{"formula": "Li2 S4 Sn1 Sr1", "sg": "I-42m", "case": "under 3 GPa pressure", "xc": "HSE06@PBE", "calculated band gap [eV]": 3.59, "expt.": "Li2 S4 Sn1 Sr1 (I-42m) at ambient pressure: band gap = 3.1 eV (powder, optical absorption edge)"}
{"formula": "As2 Ba1 Co1 Fe1", "sg": "I-4m2", "case": "-2% biaxial strain parallel to (001)", "xc": "GGA-PBE", "calculated band gap [eV]": 0.00}
{"formula": "ordered In0.5Ga0.5Sb", "sg": "P3m1", "case": "-3% biaxial (10-10) strain at constant perpendicular cell length", "xc": "DFT-LDA", "calculated band gap [eV]": 0.00, "expt.": "unstrained In0.5Ga0.5Sb (alloy, F-43m): band gap = 0.43 eV"}
{"formula": "rutile GeO2", "case": "-1% biaxial strain parallel to (001)", "xc": "revTPSS", "calculated band gap [eV]": 1.98, "expt.": "unstrained GeO2 (rutile, P42/mnm): band gap = 4.68 eV"}
{"formula": "LuLaSn6", "sg": "P4/mmm", "xc": "r2SCAN meta-GGA", "calculated band gap [eV]": 0.00}
{"formula": "InAlPAs", "sg": "P3m1", "case": "-0.8% biaxial strain in the (0001) plane", "xc": "revPBE+D3(BJ)", "calculated band gap [eV]": 0.84}
{"formula": "ordered In0.5Ga0.25Al0.25As", "sg": "I-4", "xc": "GGA-PBEsol", "calculated band gap [eV]": 0.35}
{"formula": "gray selenium (Se)", "case": "-3.6% biaxial (10-10) strain at constant perpendicular cell length", "xc": "DFT-LDA", "calculated band gap [eV]": 0.23, "expt.": "unstrained Se (P3121): band gap = 1.8 eV (298 K)"}